Compound & Symmetry & System & expt. & Theory & Remark & Result \\
\hline
tetragonal La₃FeAl₂O₉ & P4/mmm & - & - & r²SCAN & doubtful: it includes the strain energy of another functional's geometry & E_form -3.33 eV atom⁻¹ \\
Cu & Fm-3m & at 1.5 GPa & - & WC & - & density of states within about 0.2 eV of the Fermi energy 0.297 states/eV per atom; average electron speed at the Fermi level 10.92 10⁵ m/s \\
wurtzite GaAs & P63mc & - & GaAs (F-43m): band gap 1.42 eV (300 K) & PBE0 & - & theoretical Eg (direct) 1.337 eV \\
orthorhombic ordered CsPbBr₂.₅I₀.₅ & Cmmm & - & - & HSE06@PBE & - & theoretical Eg 2.04 eV \\
zinc-blende SrO & F4̄3m & - & SrO (Fm-3m): band gap 5.7 eV & HSE06@PBE & - & theoretical Eg 4.02 eV \\
tetragonal MnFePtCo & P4mm & - & - & GGA-PBEsol & - & cell volume per atom 12.7 Å³ per atom \\
orthorhombic SiO₂ & Ima2 & +1.5% strain along [100], no Poisson relaxation & - & PET-MAD-S 1.6 (machine-learned potential) & - & E(ε) − E(0) 1.057 meV/atom; applied uniaxial stress (σ > 0 for tension) 1.255 GPa \\
Ti4Si3C & Fmmm & - & - & PET-MAD-S 1.6 (machine-learned potential) & - & E_form -0.13 eV atom⁻¹ \\
rhombohedral Zr₅C₂O₃ & R3̄m & at the lattice parameters of Zr₅C₂N₃ & - & LAK & - & density of states within about 0.2 eV of the Fermi energy 0.390 states/eV per atom \\
W3PtS5Se3 & P3m1 & - & - & rev-vdW-DF2 & - & E_form -0.57 eV atom⁻¹ \\
trigonal ordered In₀.₂₅Ga₀.₅Sc₀.₂₅N & P3m1 & - & - & GGA-PBEsol & doubtful & low-frequency dielectric constant 12.3 \\
InTeI & - & sheet, +0.75% uniaxial strain along a shortest lattice vector & - & RPBE & - & electron affinity 4.13 eV \\
monoclinic ordered Ga₀.₅Al₀.₅P₀.₅Sb₀.₅ & Cm & - & - & PET-MAD-S 1.6 (machine-learned potential) & - & bulk modulus 64 GPa \\
rock-salt InN & - & - & - & RPBE & - & density of states within about 0.2 eV of the Fermi energy 0.020 states/eV per atom; Hill-averaged shear modulus GH 87.72 GPa; Hill Young's modulus EH 219.5 GPa; C11 228.6 GPa; C12 106.2 GPa; C44 111.7 GPa \\
hexagonal AsF₅ & P6₃/mmc & - & - & rev-vdW-DF2 & doubtful & mh* (harmonic average over directions) 8.920 m_0 \\
cubic ZrO₂ & Fm3̄m & at the lattice parameters of CeO₂ & unstrained ZrO2 (monoclinic, P21/c): highest zone-centre phonon 757 cm⁻¹ (highest Raman-active mode, Raman spectroscopy) & GGA-PBEsol & without LO-TO splitting & highest phonon wavenumber at q = 0 (without LO–TO splitting) 412 cm-1 \\
VSe₂ & - & atomically thin sheet & - & GGA-PBE & - & ⟨dNN⟩ 2.504 Å; vertical distance between the top and bottom atoms 3.198 Å; length of lattice vector a 3.338 Å; average V-site bond length (6 nearest neighbors) 2.504 Å \\
ZnAl2Se4 & I-4 & -1% uniaxial strain along [001] & unstrained ZnAl2Se4 (I-4): volume 23.58 Å³/atom (diffraction) & r²SCAN & - & cell volume per atom 24.1 Å³ per atom \\
orthorhombic Fe₂PtNi & Pmm2 & - & - & GGA-PBEsol & - & mass density 12.46 g/cm3; ⟨dNN⟩ 2.532 Å; length of lattice vector a 2.605 Å; lattice parameter b 4.177 Å; c 4.478 Å; average Pt-site bond length (12 nearest neighbors) 2.593 Å \\
Ga2NAs & R3m & -0.75% uniaxial strain along [1-100] & - & MACE-MPA-0 (machine-learned potential) & - & cell volume per atom 17.3 Å³ per atom \\
ordered InTe₀.₅Se₀.₅ & - & atomically thin sheet, under an in-plane biaxial strain of -1.5% & - & DFT-LDA & - & theoretical Eg (direct) 1.023 eV \\
tetragonal Ga₃PAs₂ & I4̄m2 & - & - & DFT-LDA & - & Hill-averaged shear modulus GH 48.69 GPa; Hill Young's modulus EH 121.3 GPa; C11 153.8 GPa; C12 28.41 GPa; C13 57.02 GPa \\
Sr2RuNbO6 & C2/m & - & - & GGA-PBEsol & - & density of states within about 0.2 eV of the Fermi energy 0.332 states/eV per atom; DOS spin polarization near EF -71.56 %; largest on-site spin moment 0.751 μB \\
K2Ag2SiGeO6 & C2 & - & - & MACE-MPA-0+D3(BJ) (machine-learned potential) & - & E_form -1.70 eV atom⁻¹ \\